Simulation summary

monoclinic La2Pt2Ga (space group C2/c)
functional: r2SCAN
unscreened plasma energy of free electrons: 2.62 eV
least unscreened plasma energy over polarisations: 2.45 eV
lowest plasmon: 12.40 eV
plasmonic quality −ε1/ε2 at 633 nm: 0.32
sunlight absorbed by an opaque piece: 42 %
daylight through a 10 nm film: 30 %

monoclinic La4SiPBr2 (space group P2/m)
functional: r²SCAN+rVV10
interband ε2 (0.5 eV): 20
interband ε2 (0.75 eV): 9.0
interband ε2 (1 eV): 15
interband ε2 (1.25 eV): 7.4
interband ε2 (1.5 eV): 4.6
interband ε2 (2 eV): 4.3

triclinic CuCoP2O7 (space group P1)
functional: r²SCAN+U
mean Bader basin volume (Cu): 10.0 Å³
mean Bader basin volume (Co): 10.1 Å³
mean Bader basin volume (P): 2.7 Å³
mean Bader basin volume (O): 13.6 Å³

HfNbSi2 (space group Pmc21)
functional: r2SCAN
volume: 16.1 Å³/atom

tetragonal La2ScPd3Ge4 (space group P-4m2)
functional: r2SCAN
nearest neighbours (Pd–Ge): 2.53 Å
nearest neighbours (Sc–Ge): 2.72 Å
nearest neighbours (La–Ge): 3.30 Å

SrMg7Al5 (space group Imm2)
functional: r2SCAN
width of hyperbolic range: 0.00 eV
mean interband ε2 from 800 to 2500 nm: 72

orthorhombic Sr2CaSnH2 (space group Cmcm)
functional: r²SCAN+rVV10
energy above hull: 18 meV/atom
cohesive energy: 3.11 eV/atom
density: 3.71 g/cm³
formation energy with spin-orbit coupling: -0.737 eV/atom

monoclinic SrZn3Sn2 (space group C2/m)
functional: r2SCAN
plasma frequency: 2.66 eV
rms Fermi velocity: 4.87 ×10⁵ m/s
resistivity times mean free path: 37.6 ×10⁻¹⁶ Ω m²
lowest plasma frequency: 1.92 eV
highest plasma frequency: 3.47 eV
resistivity times mean free path along best axis: 24.3 ×10⁻¹⁶ Ω m²

trigonal CaYInBr6 (space group P-31c)
functional: r²SCAN+rVV10
quadrupole coupling size (Br): 66.3 MHz
highest NQR line (Br): 35.8 MHz

rhombohedral Zn17Ga2 (space group R-3m)
functional: r2SCAN
permittivity at 633 nm (ε1): -38
permittivity at 633 nm (ε2): 32

TaCoZn (space group Cmcm)
functional: r2SCAN
resistivity times mean free path along worst axis: 14.0 ×10⁻¹⁶ Ω m²

orthorhombic Sc14ZrIn (space group Amm2)
functional: r2SCAN
formation energy: -0.02 eV/atom

tetragonal MgGaSn2 (space group P4/mmm), 119Sn Mössbauer spectrum
functional: r2SCAN
isomer shift against CaSnO3 or SnO2 (Sn): 2.63 mm/s
quadrupole splitting (Sn): -0.75 mm/s
field gradient Vzz (Sn): 8.88 ×10²¹ V/m²
field gradient's asymmetry (Sn): 0.28

orthorhombic Ca4NiGa3 (space group Pmm2)
functional: r2SCAN
shear modulus: 20.7 GPa
Young's modulus: 52.8 GPa
Poisson ratio: 0.28
density: 3.53 g/cm³
hydrostatic bulk modulus: 38.1 GPa
universal anisotropy index: 1.5

tetragonal Y2Ni4CuSb3 (space group P-4m2)
functional: r2SCAN
electrons per atom (filled shells, Y 4d): 2.2
band centre from the Fermi level (filled shells, Y 4d): -2.62 eV
electrons per atom (filled shells, Ni 3d): 9.0
band centre from the Fermi level (filled shells, Ni 3d): -1.92 eV
electrons per atom (filled shells, Cu 3d): 9.8
band centre from the Fermi level (filled shells, Cu 3d): -2.88 eV

orthorhombic Ca4Bi6O13 (space group Amm2)
functional: r2SCAN
elastic constant (C11): 137 GPa
elastic constant (C12): 36.0 GPa
elastic constant (C13): 50.9 GPa
elastic constant (C22): 88.7 GPa
elastic constant (C23): 33.2 GPa
elastic constant (C33): 131 GPa

monoclinic Na3LiMn2O6 (space group C2/m)
functional: r²SCAN+U
nearest neighbours (Mn–O): 1.92 Å
nearest neighbours (Li–O): 1.98 Å
nearest neighbours (Na–O): 2.20 Å

tetragonal CaTiO3 (space group P4mm)
functional: r2SCAN
field gradient Vzz (Ca): 1.19 ×10²¹ V/m²
field gradient's asymmetry (Ca): 0.00
quadrupole coupling size (Ca): 1.17 MHz
highest NQR line (Ca): 0.251 MHz
field gradient Vzz (Ti): 2.14 ×10²¹ V/m²
field gradient's asymmetry (Ti): 0.00
measured: CaTiO3 (Pnma): field gradient asymmetry 0.75 (for Ca, by solid-state nuclear magnetic resonance, on a powder), quadrupole coupling 2.09 MHz (for Ca, for ⁴³Ca, by solid-state nuclear magnetic resonance, on a powder)

CePaCo2P2 (space group P-3m1)
functional: r2SCAN
states at Fermi level with spin-orbit coupling: 0.49 per eV per atom

monoclinic Rb8Fe2O7 (space group P2_1/c)
functional: r²SCAN+U
formation energy: -1.52 eV/atom

TiPd2Al3 (space group P4/mmm)
functional: r2SCAN
bulk modulus: 149 GPa

hexagonal Au3Bi (space group P6_3/mmc)
functional: r2SCAN
mean Bader basin volume (Au): 20.6 Å³
mean Bader basin volume (Bi): 21.9 Å³

trigonal Li2CaNiH8 (space group P-3m1)
functional: r2SCAN
volume: 8.4 Å³/atom

trigonal Ga2VBr2Cl6 (space group P-3)
functional: r²SCAN+U+rVV10
volume: 31.3 Å³/atom

tetragonal Zr3TiPd2 (space group P4mm)
functional: r2SCAN
volume: 19.0 Å³/atom

orthorhombic Pb3RuO7 (space group Cmmm)
functional: r2SCAN
net magnetic moment: 0.00 μB/atom

rhombohedral CeY3(BO3)4 (space group R32)
functional: r²SCAN+U
net magnetic moment: 0.05 μB/atom

rhombohedral C8H24As6BiN2RbS12 (space group R-3)
functional: r²SCAN+rVV10
electrons per atom (filled shells, Rb 4p): 6.0
band centre from the valence band top (filled shells, Rb 4p): -10.81 eV
electrons per atom (filled shells, Bi 6s): 2.0
band centre from the valence band top (filled shells, Bi 6s): -9.66 eV
electrons per atom (filled shells, Bi 6p): 1.9
band centre from the valence band top (filled shells, Bi 6p): -3.24 eV

rhombohedral SrCaCuZn (space group R3m)
functional: r²SCAN+rVV10
states at the Fermi level: 0.63 per eV per atom

cubic Co28Al (space group I-43m)
functional: r2SCAN
volume: 10.9 Å³/atom

triclinic LaFeGe2 (space group P-1)
functional: r2SCAN
field gradient Vzz (La): -1.81 ×10²¹ V/m²
field gradient's asymmetry (La): 0.70
quadrupole coupling size (La): 9.01 MHz
highest NQR line (La): 1.83 MHz
field gradient Vzz (Fe): 3.76 ×10²¹ V/m²
field gradient's asymmetry (Fe): 0.46

orthorhombic Y3Mg2Ir3Zn (space group Amm2)
functional: r2SCAN
remark: metallic, and in good metals electrons carry most of the heat
bulk over shear modulus: 2.54
longitudinal sound speed: 4.26 km/s
transverse sound speed: 2.16 km/s
mean sound speed: 2.43 km/s
Debye temperature: 267 K
minimum lattice thermal conductivity: 0.65 W/(m K)